DFT results

| formula | space group | case | theory | result | experiment |
|---|---|---|---|---|---|
| ScInAlN3 | P3m1 | neutral Al vacancy (site 1 of 2), 36-atom cell | HSE06 hybrid DFT | calculated width of the largest electronic gap close to EF 1.584 eV; net spin magnetic moment per cell 1 μ_B; maximum spin magnetic moment on a single atom 0.389 μ_B | - |
| Cu2CrGaO4 | C2/m | Co_Cu, 1 in 8 | HSE06 hybrid DFT | calculated width of the largest electronic gap close to EF 1.646 eV; calculated energy gap between occupied and unoccupied states 1.646 eV; net spin magnetic moment per cell 2 μ_B; maximum spin magnetic moment on a single atom 2.610 μ_B | CuGa0.5Cr0.5O2 (alloy, rhombohedral delafossite, R-3m): band gap 2.86 eV (film, 10 K, UV-Vis transmittance) |
| Mg2Si | P4/nmm | - | sX-LDA | calculated E_gap 0.00 eV | Mg2Si (antifluorite, Fm-3m): band gap 0.77 eV (0 K) |
| MgCdSTe | P4/mmm | - | GGA-PBEsol | volume per atom 22.9 A^3/atom | - |
| K2OsRuO6 | R-3m | - | GAM | density of states within about 0.4 eV of the Fermi energy 0.710 states/eV per atom; maximum spin magnetic moment on a single atom 0.002 μ_B | - |
| Nb2WMo3 | Cmmm | - | GGA-PBEsol | ΔHf -0.11 eV atom⁻¹ | - |
| LaZnSi | P63/mmc | In_Si, 1 in 12 | GGA-PBEsol | substitution energy E_sub 1.05 eV | - |
| Ge3BiGaTe6 | Cm | - | r2SCAN meta-GGA | density of states within about 0.4 eV of the Fermi energy 0.298 states/eV per atom | - |